First-principles data

Calculations on Cu$_2$MgSiTeSe$_3$ (space group Pmn2$_1$, no. 31) with r²SCAN+rVV10 yield a volume of 23 Å³ per atom.
With r2SCAN, we obtain for Ca2PtRhO6 (space group C2/m) a volume of 11 Å³ per atom.
Calculations on SrMg$_2$F$_6$ (space group P$\bar{3}$1m, no. 162) with r2SCAN yield a volume of 14 Å³ per atom.
With r2SCAN, we obtain for TiCu$_3$Ag (space group Pnma, no. 62) (spin-unpolarized) a volume of 13 Å³ per atom.
Calculations on L12 YPd$_3$ with r2SCAN yield a volume of 17 Å³ per atom. Experiment gives it a volume of 16.89 Å³/atom (diffraction).
With r2SCAN, we obtain for Nb$_2$Cr$_2$C$_3$ (space group R$\bar{3}$m, no. 166) a volume of 11 Å³ per atom.
Calculations on Zr$_{15}$OsO$_{32}$ (space group P1, no. 1) with r2SCAN yield a volume of 12 Å³ per atom.
Calculations on ZnAl2O4 spinel (space group Fd-3m) with r²SCAN+U yield a volume of 9 Å³ per atom. Experimentally, it has a volume of 9.44 Å³/atom (diffraction).
With r2SCAN, we obtain for Ti$_4$MnRu$_3$ (space group P4/mmm, no. 123) a volume of 14 Å³ per atom.
Calculations on LiLa$_8$Zn$_7$C$_8$ (space group Cm, no. 8) with r2SCAN yield a volume of 21 Å³ per atom.
Calculations on Ba$_3$Zr$_2$S$_7$ (space group I4/mmm, no. 139) with r2SCAN yield a volume of 27 Å³ per atom. As measured, Ba3Zr2S7 (I4/mmm) has a volume of 26.55 Å³/atom (295 K, diffraction).
With PBE0, we obtain for Ca$_7$ZnF$_{16}$ (space group Fm$\bar{3}$m, no. 225) (spin-unpolarized) a volume of 13 Å³ per atom.
Calculations on ReGaGe (space group I4mm, no. 107) with r2SCAN yield a volume of 14 Å³ per atom.
With r2SCAN, we obtain for CeRuPN (space group P4/nmm) a volume of 16 Å³ per atom.
Calculations on kesterite-type CuZn$_2$InS$_4$ with HSE06 yield a volume of 21 Å³ per atom.
With r2SCAN, we obtain for ScGa (space group Cmcm, no. 63) a volume of 20 Å³ per atom. When it is measured, the volume is 19.98 Å³/atom (diffraction).